First-principles data

Calculations on Co$_3$PtCu$_4$ (No. 10) (biaxially strained by +1.6% in the (001) plane, cell otherwise fixed) with DFT-PBEsol yield a density of states within about 0.2 eV of the Fermi energy of 0.996 states/eV per atom, a spin polarisation in the vicinity of the Fermi level of -63.58 %, a maximum local spin moment of 1.742 μB, an E(ε) − E(0) of 7.256 meV per atom and an average in-plane stress (tensile positive) of 6.244 GPa.
Calculations on MnP-type WP (Pnma) (-0.75% uniaxial strain along [010]) with DFT-r2SCAN yield a density of states within about 0.2 eV of the Fermi energy of 0.367 states/eV per atom, an E(ε) − E(0) of 0.751 meV per atom and a uniaxial normal stress (compression negative) of -2.103 GPa.
Calculations on tetradymite-type Sb$_2$SeTe$_2$ (biaxially strained by -2% in the (11$\bar{2}$0) plane) with SCAN+rVV10 yield an E(ε) − E(0) of 5.769 meV per atom and an average in-plane stress (tensile positive) of -1.524 GPa.
Calculations on Fe$_2$Sb$_3$ (No. 167) (biaxially strained by +1.5% in the (0001) plane) with PBEsol+DMFT yield a long-time d-shell moment in the paramagnet (maximum over sites) of 0.462 μB, an instantaneous d-shell moment (maximum over sites) of 1.766 μB and a QP mass enhancement of 1.542.
Calculations on TlGa$_2$ (No. 139) with DFT (LDA) yield a formation energy from the elements of 0.10 eV atom⁻¹.
With DFT-PBEsol, we obtain for Pt$_4$Fe$_4$Ga (No. 139) a K$_0$ of 217 GPa.
Calculations on C$_5$H$_8$N$_4$O$_4$ (No. 9) (at 4 gigapascals) with r2SCAN+D3(BJ) yield a b lattice parameter of 4.659 angstrom, a c-axis length of 9.510 angstrom, a crystal density of 1.886 g/cm3, a mean nearest-neighbor separation of 1.116 angstrom, a d$_{min}$(N–first shell) of 1.009 angstrom and a maximum first-shell bond length around nitrogen of 1.052 angstrom. In experiments on C5H8N4O4 (Cc), a = 16.047, b = 5.028, c = 10.388 Å (single crystal, 100 K, single-crystal X-ray diffraction, on the paper's own axes).
With HSE06@PBE, we obtain for Sr$_3$Ta$_2$O$_8$ (No. 166) (+1% uniaxial deformation along [1$\bar{1}$00]) a calculated lowest direct bandgap of 5.729 eV.
With DFT-r2SCAN, we obtain for AgCd$_2$GaS$_2$Se$_2$ (No. 8) a volume per atom of 25.1 A^3/atom.
With PBEsol+D3, we obtain for CSe (No. 198) a volume per atom of 16.6 A^3/atom.
With rev-vdW-DF2, we obtain for P$_2$O$_3$ (No. 11) (remark: doubtful) a hole effective mass (harmonic mean over directions) of 2.805 m_e.
Calculations on ordered Ge$_{0.5}$Sn$_{0.5}$HfC (No. 119) with DFT-PBEsol yield a density of states within about 0.2 eV of the Fermi energy of 0.458 states/eV per atom.
Calculations on Ti$_2$CuAl$_2$ (No. 107) with DFT-r2SCAN yield a volume per atom of 15.0 A^3/atom.
Calculations on Cu$_2$CdSiSe$_4$ (No. 121) with TASK yield a calculated lowest direct bandgap of 1.299 eV.
Calculations on Se (No. 12) (at 6 gigapascals) with rev-vdW-DF2 (remark: doubtful) yield a density of states within about 0.2 eV of the Fermi energy of 0.577 states/eV per atom.
Calculations on Ca$_2$ZnO$_3$ (No. 164) with AM05 (remark: doubtful: it includes the strain energy of another functional's geometry) yield a formation energy from the elements of -2.33 eV atom⁻¹.
With SG4, we obtain for KIn$_3$As$_2$Se$_2$ (No. 115) a minimum optical phonon frequency ω$_{min}$ at the Γ point (imaginary modes negative) of 25.53 cm^-1.
With DFT-r2SCAN, we obtain for Sr$_2$Au$_6$In (No. 225) (at 2 gigapascals) a density of states within about 0.2 eV of the Fermi energy of 0.226 states/eV per atom.
Calculations on Cs$_2$ReCl$_6$ (No. 225) with DFT-r2SCAN yield a total magnetic moment per atom of 0.33 Bohr magnetons per atom.
With DFT-PBEsol, we obtain for Sc$_5$Pt$_4$Mg (No. 123) a formation energy from the elements of -0.98 eV atom⁻¹.
Calculations on Co$_3$PtCu (No. 160) with EAM (force field) yield a volume per atom of 12.1 A^3/atom.
Calculations on Sn3Ge4Si3 (Imm2) (+0.75% biaxial strain in the (001) plane) with SevenNet-0 (machine-learned potential) yield an E(ε) − E(0) of 0.562 meV per atom and an average in-plane stress (tensile positive) of 0.447 GPa.
Calculations on FeSi-type CoSi (+2% uniaxial deformation along [111]) with DFT-HSE06 yield an E(ε) − E(0) of 3.830 meV per atom and a uniaxial normal stress (compression negative) of 5.847 GPa.
Calculations on Zr$_2$PdAuGa$_4$ (No. 38) with MACE-MPA-0 (machine-learned potential) (remark: without LO-TO splitting) yield a maximum zone-center phonon frequency (no LO-TO splitting) of 223 cm^-1.
Calculations on LiAg2TaSe4 (P-42m) with DFT-PBEsol yield a formation energy from the elements of -0.58 eV atom⁻¹.
Calculations on Zr2IrCo3 (R-3m) with AM05 yield a density of states within about 0.2 eV of the Fermi energy of 1.205 states/eV per atom.
Calculations on KUCuTe$_3$ (No. 63) with MACE-MPA-0 (machine-learned potential) (remark: without LO-TO splitting) yield a maximum zone-center phonon frequency (no LO-TO splitting) of 151 cm^-1.
Calculations on TaZr3SnO10 (R3m) with SCAN+rVV10 (remark: doubtful: it includes the strain energy of another functional's geometry) yield a formation energy from the elements of -3.19 eV atom⁻¹.
With DFT-HSE06, we obtain for Ti$_3$Au$_2$In (No. 123) (at 8 gigapascals) (remark: doubtful) a maximum local spin moment of 0.830 μB.
Calculations on Pd$_2$Zn$_3$ (No. 164) with DFT (LDA) yield a volume per atom of 15.0 A^3/atom.
With DFT-PBEsol, we obtain for Ta$_3$P$_4$ (No. 71) a volume per atom of 15.1 A^3/atom.
With GAM, we obtain for PbVF6 (R-3m) a volume per atom of 13.8 A^3/atom.